At the hybrid DFT (HSE06) level, RbAgHgSe2 (space group I-4m2) shows a lattice constant a of 6.240 angstrom, a cell parameter along the b axis of 6.240 angstrom, a c of 14.56 angstrom, a crystallographic density D_x of 6.464 g/cm3, an average nearest-neighbor distance of 2.951 angstrom and a mean nearest-neighbour (NN) distance of mercury for a coordination number of 8 of 2.943 angstrom. According to DFT (PBEsol), WAlO4 (space group C2/m) has a lattice constant a of 9.120 angstrom, a cell parameter along the b axis of 5.718 angstrom and a c of 4.563 angstrom. In the lab, it shows a = 9.069, b = 5.705, c = 4.541 Å (X-ray diffraction, on the paper's own axes). At the DFT (r2SCAN) level, a Sn substitutional on In (Sn_In) in Mg5ZnIn2 (space group C2/m) (substituted fraction x = 1/8) shows a lattice constant a of 6.258 angstrom, a cell parameter along the b axis of 6.265 angstrom, a c of 9.288 angstrom, a mean dopant-site bond length (CN = 12) of 3.175 angstrom and a ΔV/V (per-atom volumes) of 0.253 %. According to DFT (r2SCAN), Ca2ScPt4Al3 (space group P-4m2) has a lattice constant a of 4.255 angstrom and a c of 10.76 angstrom.